Calculated properties

full-Heusler Ru2CrAl was studied in r²SCAN, where its states at the Fermi level equals 0.72 per eV per atom.

CuHg2TeO6 (space group C2/m) was studied in r²SCAN shifted to the HSE06 gap, where its refractive index at 589 nm (at 4° from a) equals 2.27, its refractive index at 589 nm (along b) equals 2.60 and its refractive index at 589 nm (nearly perpendicular to the ab plane) equals 2.62.

Within r²SCAN+U, TlCoGaF6 (space group C2) is found to have a field gradient Vzz (Tl) of -7.10 ×10²¹ V/m², a field gradient's asymmetry (Tl) of 0.02, a field gradient Vzz (Co) of 9.12 ×10²¹ V/m², a field gradient's asymmetry (Co) of 0.15, a quadrupole coupling size (Co) of 92.6 MHz and a highest NQR line (Co) of 19.8 MHz.

Y5Ni2 (space group C2/c) was studied in r²SCAN, where its field gradient Vzz (Ni) equals 6.13 ×10²¹ V/m², its field gradient's asymmetry (Ni) equals 0.92, its quadrupole coupling size (Ni) equals 24.0 MHz and its highest NQR line (Ni) equals 13.6 MHz.

BaCa2MgSe4 (space group Cmcm) was studied in r²SCAN+rVV10, where its bulk over shear modulus equals 2.12, its longitudinal sound speed equals 4.26 km/s, its transverse sound speed equals 2.29 km/s, its mean sound speed equals 2.56 km/s, its Debye temperature equals 251 K and its minimum lattice thermal conductivity equals 0.54 W/(m K).

Within r²SCAN, Ra2Cu2CmNbO8 (space group P4/mmm) is found to have a sizes of spin moments (with spin-orbit coupling, Cu) of 0.49 μB and a sizes of spin moments (with spin-orbit coupling, Cm) of 6.30 μB.

Within r²SCAN+rVV10, KLaSe4 (space group P4/nbm) is found to have an energy of formation of -1.4 eV/atom.

Within r²SCAN, TaVRuAl (space group F-43m) is found to have a calculated band gap of 0.0 eV.

Within r²SCAN, Li4(O2)9 (space group P21/c) is found to have an electron mass (at 3° from a) of 4.7 m_e, an electron mass (along b) of 16 m_e and an electron mass (at 3° from the normal to the ab plane) of 37 m_e.

C9H8Br2O (space group P2_1/c) was studied in r²SCAN+rVV10, where its electrons per atom (filled shells, C 2p) equals 2.7, its band centre from the valence band top (filled shells, C 2p) equals -4.65 eV, its electrons per atom (filled shells, H 1s) equals 0.6, its band centre from the valence band top (filled shells, H 1s) equals -5.59 eV, its electrons per atom (filled shells, O 2p) equals 4.7 and its band centre from the valence band top (filled shells, O 2p) equals -4.02 eV.

Within r²SCAN, Ce3Co11B4 (space group P6/mmm) is found to have a volume of 12 Å³/atom. When it is measured, the volume is 12.15 Å³/atom (diffraction).

Within r²SCAN shifted to the HSE06 gap, FeAl2Se4 (space group I-4) is found to have a refractive index at long wavelengths of 2.20, an electronic permittivity of 4.85, a refractive index at 589 nm of 2.28, a birefringence at long wavelengths of 0.009, a birefringence at 589 nm of 0.010 and a Abbe number of 20.

Mg2TaAlB8 (space group P6/mmm) was studied in r²SCAN (remark: metallic, and in good metals electrons carry most of the heat), where its electronic thermal conductivity by Wiedemann Franz at 300 K (PBEsol) equals 72 W/(m K), its bulk over shear modulus equals 1.22, its longitudinal sound speed equals 8.84 km/s, its transverse sound speed equals 5.54 km/s, its mean sound speed equals 6.10 km/s, its Debye temperature equals 868 K and its minimum lattice thermal conductivity equals 2.5 W/(m K).

Within r²SCAN with spin–orbit coupling, RbTl2HCl4 (space group Fmm2) is found to have a valence spin splitting of 0.00 meV, a conduction spin splitting of 8 meV and a conduction spin splitting coefficient α of 0.10 eV Å.

Within r²SCAN+U, Sr2NiSbO6 (space group C2/m) is found to have a volume of 12 Å³/atom.

Within r²SCAN, Ti3Nb2Rh2 (space group I4/mmm) is found to have an electrons per atom (filled shells, Ti 3d) of 2.8, a band centre from the Fermi level (filled shells, Ti 3d) of -2.07 eV, an electrons per atom (filled shells, Nb 4d) of 4.4, a band centre from the Fermi level (filled shells, Nb 4d) of -1.73 eV, an electrons per atom (filled shells, Rh 4d) of 8.3 and a band centre from the Fermi level (filled shells, Rh 4d) of -3.35 eV.

ScTi5C6 (space group C2/m) was studied in r²SCAN, where its electrons per atom (filled shells, Sc 3d) equals 1.9, its electrons per atom (filled shells, Ti 3d) equals 2.7, its electrons per atom (filled shells, C 2p) equals 3.3 and its band centre from the Fermi level (filled shells, C 2p) equals -2.43 eV.

LaNiNpO6 (space group P-31c) was studied in r²SCAN+U, where its mean Bader charge (La) equals 2.29 e, its mean Bader charge (Ni) equals 1.35 e, its mean Bader charge (Np) equals 2.93 e and its mean Bader charge (O) equals -1.09 e.

Mg5Pd (space group P-62m) was studied in r²SCAN, where its reflectance (450 nm) equals 77 %, its reflectance (550 nm) equals 78 %, its reflectance (633 nm) equals 77 % and its reflectance (650 nm) equals 76 %.

Within r²SCAN+rVV10, C12H8Cl4N2 (space group C2/c) is found to have an energy above hull of 255 meV/atom, a cohesive energy of 4.95 eV/atom and a density of 1.80 g/cm³.

C6H14N2O9 (space group C2/c) was studied in r²SCAN+rVV10, where its mean Bader charge (C) equals 1.26 e, its mean Bader charge (H) equals 0.43 e, its mean Bader charge (O) equals -1.25 e and its mean Bader charge (N) equals -1.18 e.

Within r²SCAN, BaSr2Ga2Ge2 (space group Immm) is found to have a unscreened plasma energy of free electrons of 2.34 eV, a least unscreened plasma energy over polarisations of 0.88 eV, a lowest plasmon of 0.67 eV, an interband onset of 0.75 eV, a width of clear window above plasmon of 0.08 eV and a sunlight absorbed by an opaque piece of 59 %.

Within r²SCAN+rVV10, ordered Sn0.5Ge0.5Se2 (space group P-42c) is found to have a bulk modulus of 26 GPa.

YbPdSn (space group Pnma) was studied in r²SCAN, where its mean Bader charge (Yb) equals 1.41 e, its mean Bader charge (Pd) equals -1.15 e and its mean Bader charge (Sn) equals -0.26 e.